Q: What does DFT (PBEsol) give for an AlZr2N MAX phase(10-10) slab (14.1 Å film)?
A: The density of states within about 0.2 eV of the Fermi level is 0.621 states/eV per atom.

Task: estimate the DFT (PBEsol) result for the neutral cobalt self-interstitial in NiCoIrSi6 (No. 44) (36-atom cell, from the pure elements).
Answer: formation energy -0.19 eV

Task: estimate the hybrid DFT (HSE06) result for CdI2-type cobalt(IV) oxide.
Answer: magnetic moment 0.33 μB per atom

Task: estimate the DFT (PBE) result for CuPt-ordered Ga2AsSb (remark: doubtful).
Answer: density of states within about 0.4 eV of the Fermi level 0.038 states/eV per atom

Task: estimate the DFT (PBE) result for Al2Ga2InSb4As (No. 8).
Answer: density 4.852 g/cm³, mean distance to the nearest neighbour 2.634 Å, lattice constant a 14.56 Å, lattice constant b 4.390 Å, lattice constant c 10.72 Å and β of the conventional cell 119.6 °

Q: What does HSE06@PBE give for an alpha-tin(II) sulfide(010) slab (No. 62) (4.0 Å film)?
A: The electron affinity is 3.67 eV.
Measurements on SnS (Pnma) find an electron affinity of 3.65 eV (single crystal, 300 K, XPS and IPES).

Task: estimate the PBE+D3(BJ) result for a sheet of 1T-HfS2 (P-3m1) (2 layers).
Answer: electron effective mass 0.43 electron masses

Task: estimate the DFT (PBEsol) result for a Co2Cr(100) slab (No. 139) (9.8 Å film) (remark: doubtful).
Answer: density of states within about 0.2 eV of the Fermi level 1.682 states/eV per atom

Q: What does DFT-LDA give for a fluorine-for-oxygen substitution (4-fold site) in NbSrO3 (No. 12) (1 in 18)?
A: The substitution energy is 1.14 eV.

Task: estimate the DFT (PBE) result for a GeSi2N4(010) slab (No. 11) (7.4 Å film).
Answer: ionization energy 5.84 eV

Task: estimate the HSE06+D4 result for a ZnHg4S5(11-20) slab (No. 160) (6.2 Å film).
Answer: calculated band gap 1.90 eV

Q: What does DFT-LDA give for rocksalt caesium iodide?
A: The calculated band gap is 3.92 eV.
Measurements on CsI (Pm-3m) find a band gap of 6.2 eV.

Task: estimate the DFT (PBE) result for the (11-20) surface of GaAlN2 (P3m1) (9.5 Å film).
Answer: mean distance to the nearest neighbour 1.876 Å, distance between the film's outermost nuclei 8.053 Å and shortest distance between two atoms 1.803 Å

Q: What does DFT (PBEsol) give for a ScInCu2O4(11-20) slab (No. 164) (4.9 Å film)?
A: The electron affinity is 3.86 eV.

Q: What does PET-MAD-S 1.6 (machine-learned potential) give for a W2CSi(11-20) slab (No. 187) (5.9 Å film)?
A: The surface energy is 3.05 J/m².

Q: What does SevenNet-0 (machine-learned potential) give for Al2TiLa3O9 (No. 164)?
A: The bulk modulus is 175 GPa.

Q: What does DFT (PBEsol) give for the (100) surface of Nb3B2 (P4/mbm) (9.2 Å film)?
A: The mean distance to the nearest neighbour is 2.153 Å, the distance between the film's outermost nuclei is 8.000 Å and the shortest distance between two atoms is 1.757 Å.

Task: estimate the DFT (PBE) result for an indium-for-molybdenum substitution in MoWTe4 (No. 187) (1 in 4) (remark: doubtful).
Answer: net spin moment of the cell 0.000 μB and largest spin moment on one atom 0.000 μB

Task: estimate the PBE+D3(BJ) result for As2Se3 (arsenic(III) selenide) (No. 14).
Answer: formation energy -0.09 eV per atom
As measured, it has a formation enthalpy of -86.11 kJ/mol (powder, 298.15 K, fluorine combustion calorimetry).

Q: What does PBE0 give for Mo2Se3Te (No. 156) (under -1.5% of biaxial strain in the (0001) plane)?
A: The calculated widest gap near the Fermi level is 1.815 eV and the calculated gap between filled and empty levels is 1.815 eV.
In experiments on Mo2Se3Te (alloy, P63/mmc), the optical gap is 1.42 eV (1 layer, photoluminescence peak).

Q: What does DFT (r2SCAN) give for Cd substituting for In in a sheet of InGaSe2 (1 in 9) (remark: doubtful)?
A: The net spin moment of the cell is 1 μB.

Q: What does r²SCAN+D3(BJ) give for a two-dimensional crystal of CuSnO2 (No. 99) (2 layers) (remark: doubtful)?
A: The work function is 5.21 eV.

Q: What does DFT (PBE) give for a (100)-oriented surface of HgTe (mercuric telluride) (No. 119) (11.8 Å film) (remark: doubtful: it includes the strain energy of another functional's geometry)?
A: The surface energy is 0.01 J/m².

Task: estimate the PBE+D3(BJ) result for an aluminum-for-tin substitution in SnSSe (No. 11) (25% Al).
Answer: calculated widest gap near the Fermi level 0.414 eV and calculated gap between filled and empty levels 0.000 eV
As measured, SnSSe (alloy, P-3m1) has a band gap of 1.59 eV (nanostructure, diffuse reflectance).